{"formula": "Al2CoPd6", "sg": "Fmmm", "xc": "HSE12", "remark": "not the ground state; doubtful", "volume [Å³/atom]": 14.4}
{"formula": "Ti4Se5S3", "sg": "Pm", "xc": "rVV10", "volume [Å³/atom]": 21.8}
{"formula": "Hg2Zn2SSe3", "sg": "P3m1", "case": "+1.6% isotropic strain within the (0001) plane", "xc": "Stillinger-Weber (force field)", "volume [Å³/atom]": 25.1}
{"formula": "InAg2Br5", "sg": "Cmcm", "xc": "DFT (PBEsol)", "volume [Å³/atom]": 30.3}
{"formula": "Heusler Zn2AgAu", "xc": "HSE12", "volume [Å³/atom]": 15.8, "measured": "volume = 15.60 Å³/atom (diffraction)"}
{"formula": "B2Br3I3", "sg": "Pm", "xc": "HSE06+D3", "volume [Å³/atom]": 40.0}
{"formula": "TiHf2Se6", "sg": "C2/m", "case": "+1% [010] uniaxial strain", "xc": "r2SCAN+D3(BJ)", "volume [Å³/atom]": 24.2}
{"formula": "Al4InRhSc", "sg": "P4/mmm", "xc": "DFT (PBEsol)", "volume [Å³/atom]": 17.5}
{"formula": "CrSb2", "sg": "Pnn2", "case": "+1% [100] uniaxial strain", "xc": "DFT (PBEsol)", "volume [Å³/atom]": 22.0, "measured": "unstrained CrSb2 (Pnnm): volume = 22.59 Å³/atom (diffraction)"}
{"formula": "HgZn5Se3Te3", "sg": "P3m1", "case": "at 1.5 GPa", "xc": "DFT (r2SCAN)", "volume [Å³/atom]": 26.0}
{"formula": "Ag2B2SSe3", "sg": "P1", "case": "P1 order with 50% unlike pairs", "xc": "DFT (r2SCAN)", "volume [Å³/atom]": 18.3}
{"formula": "Cu5Ge", "sg": "C2/m", "xc": "vdW-DF2", "volume [Å³/atom]": 14.1}
{"formula": "AlIn4P3Sb2", "sg": "Imm2", "case": "at 2 GPa", "xc": "DFT (PBEsol)", "volume [Å³/atom]": 26.9}
{"formula": "Sn2CdPb2S5", "sg": "R3m", "xc": "DFT (PBEsol)", "volume [Å³/atom]": 23.7}
{"formula": "InCuSn8", "sg": "C222", "xc": "DFT (PBEsol)", "volume [Å³/atom]": 25.3}
{"formula": "LiPt8", "sg": "I4/mmm", "xc": "hybrid DFT (HSE06)", "volume [Å³/atom]": 14.7}